Computed values

At the r2SCAN meta-GGA level, Ir2Cd3H12 in P1 shows an Ir 5d orbital occupancy per atom of 8.1, a band center ε_5d − E_VBM of occupied Ir states of -2.50 eV, a Cd 4d orbital occupancy per atom of 10, a band center ε_4d − E_VBM of occupied Cd states of -7.71 eV, a H 1s orbital occupancy per atom of 1.3 and a band center ε_1s − E_VBM of occupied H states of -3.70 eV.

According to r2SCAN meta-GGA, Ca2Pt3InGa4 in P-4m2 has a principal EFG component Vzz at the Ca site of 1.70 ×10²¹ V/m², an electric field gradient asymmetry η at the calcium nucleus of 0.14, a magnitude of the Ca quadrupole coupling constant of 1.68 MHz, a maximum calcium nuclear quadrupole resonance (NQR) frequency of 0.359 MHz, a principal EFG component Vzz at the In site of -2.86 ×10²¹ V/m² and an electric field gradient asymmetry η at the indium nucleus of 0.00.

According to r²SCAN+U, Sr2ZrVO6 in P21/c has a 300 K effective density of valence-band states NV of 6.2e+20 cm^-3, a splitting between the top valence band and the next same-spin band of 0.00 eV and an energy separation between the spin-up and spin-down valence-band maxima of 1.40 eV.

At the r²SCAN+rVV10 level, C10H7BrN2O2 in P-1 shows a G of 4.6 GPa, a Young modulus of 12.2 GPa, a Poisson's coefficient ν of 0.33, a density ρ of 1.90 g cm⁻³, a hydrostatic bulk modulus of 11.2 GPa and an A^U of 9.7.

According to r2SCAN meta-GGA, TiMo8 in I4/mmm (remark: metallic, and in good metals electrons carry most of the heat) has a bulk/shear modulus ratio of 2.21, a longitudinal acoustic velocity of 6.48 km s⁻¹, a shear-wave speed cs of 3.44 km s⁻¹, an average speed of sound of 3.84 km s⁻¹, a Debye temperature θD of 457 K and an amorphous limit of the lattice thermal conductivity of 1.2 W/(m·K).

According to r2SCAN meta-GGA, La3Nb2N6 in I4/mmm has an average Bader charge of La of 1.88 e, an average Bader charge of Nb of 2.19 e and an average Bader charge of N of -1.67 e.

According to r2SCAN meta-GGA, ScCoAl in Pnma has an average Bader charge of Sc of 1.49 e, an average Bader charge of Co of -2.58 e and an average Bader charge of Al of 1.08 e.

At the r2SCAN meta-GGA level, Zr8Sn4CN3 in P-3m1 shows a heat of formation of -1.13 eV atom⁻¹.

According to r²SCAN+SOC, OsSbS in P21/c has a r2SCAN Eg w/ SOC of 1.27 eV. When OsSbS (P21/c) is measured, the band gap is 1.2 eV (thermal gap, from data above 700 K, resistivity vs temperature).

At the r2SCAN meta-GGA level, SbO(AsO4) in P212121 shows a principal EFG component Vzz at the Sb site of 7.52 ×10²¹ V/m², an electric field gradient asymmetry η at the antimony nucleus of 0.57, a magnitude of the Sb quadrupole coupling constant of 98.7 MHz, a maximum antimony nuclear quadrupole resonance (NQR) frequency of 28.0 MHz, a principal EFG component Vzz at the As site of 2.23 ×10²¹ V/m² and an electric field gradient asymmetry η at the arsenic nucleus of 0.72.

At the r2SCAN meta-GGA level, Sc2ZrFeCu2Al3 in Amm2 shows a worst-axis resistivity scaling figure of merit ρ0 × λ of 32.5 ×10⁻¹⁶ Ω m².

At the r²SCAN+rVV10 level, C14H17N3O4 in P-1 shows a C 2p orbital occupancy per atom of 2.6, a band center ε_2p − E_VBM of occupied C states of -5.21 eV, a H 1s orbital occupancy per atom of 0.6, a band center ε_1s − E_VBM of occupied H states of -5.75 eV, an O 2p orbital occupancy per atom of 4.4 and a band center ε_2p − E_VBM of occupied O states of -4.35 eV.

At the r2SCAN meta-GGA level, Cr5B2As in I4/mcm shows a worst-axis resistivity scaling figure of merit ρ0 × λ of 33.4 ×10⁻¹⁶ Ω m².

According to r2SCAN meta-GGA, ytterbium phosphide in Fm-3m has a V/N of 22.0 Å3/atom. When it is measured, the volume is 21.39 Å³/atom (diffraction).

According to r2SCAN meta-GGA, MgZnF4 in Pnc2 has an electron effective mass m* of 0.52 m_0.

According to r²SCAN+U, Mg2Ni3O8 in C2/m has a bulk/shear modulus ratio of 2.53, a longitudinal acoustic velocity of 7.23 km s⁻¹, a shear-wave speed cs of 3.68 km s⁻¹, an average speed of sound of 4.12 km s⁻¹, a Debye temperature θD of 577 K and an amorphous limit of the lattice thermal conductivity of 1.8 W/(m·K).

According to r2SCAN meta-GGA, PdPt6In in P4/mmm has an interband part of Im ε(ω) at a photon energy of 0.5 eV of 117, an interband part of Im ε(ω) at a photon energy of 0.75 eV of 70, an interband part of Im ε(ω) at a photon energy of 1 eV of 45, an interband part of Im ε(ω) at a photon energy of 1.25 eV of 36, an interband part of Im ε(ω) at a photon energy of 1.5 eV of 30 and an interband part of Im ε(ω) at a photon energy of 2 eV of 20.

According to r²SCAN+rVV10, Y4IrTe2S in P2/m has a first-neighbor distance r(Y–Ir) of 2.75 angstrom, a first-neighbor distance r(Y–S) of 2.83 angstrom and a first-neighbor distance r(Y–Te) of 3.10 angstrom.

According to r2SCAN meta-GGA, Y2CuSn3 in Fmmm has a CIE 1976 lightness of 80, a CIELAB a* of 1, a b* of 5 and a chroma C* of 5.

According to r2SCAN meta-GGA, Ag5Al3 in Fmm2 has a reflectivity (450 nm) of 72 %, a reflectivity (550 nm) of 75 %, a reflectivity (633 nm) of 77 % and a reflectivity (650 nm) of 77 %.

According to HSE06 hybrid DFT, NaLiFe2Si4O12 in C2 has a computed smallest valence-to-conduction band separation at the same k-point of 4.03 eV.

At the r²SCAN+rVV10 level, La4AsP2O in Cmcm shows an interband part of Im ε(ω) at a photon energy of 0.5 eV of 13, an interband part of Im ε(ω) at a photon energy of 0.75 eV of 6.9, an interband part of Im ε(ω) at a photon energy of 1 eV of 2.5, an interband part of Im ε(ω) at a photon energy of 1.25 eV of 2.9, an interband part of Im ε(ω) at a photon energy of 1.5 eV of 2.8 and an interband part of Im ε(ω) at a photon energy of 2 eV of 5.6.

According to r2SCAN meta-GGA, Ba8PdAu2N in Cmmm has an interband part of Im ε(ω) at a photon energy of 3 eV of 4.2 and an interband part of Im ε(ω) at a photon energy of 5 eV of 3.7.

At the r²SCAN+rVV10 level, Ba4BiSbO in Cmcm shows a conduction-band density-of-states effective mass of 0.29 m_0, an effective density of states in the conduction band at room temperature of 3.8e+18 cm^-3, a ΔE to next CB of 0.38 eV, a hole mass of 0.38 m_0, a density-of-states mass md* for holes of 1.1 m_0 and a 300 K effective density of valence-band states NV of 2.7e+19 cm^-3.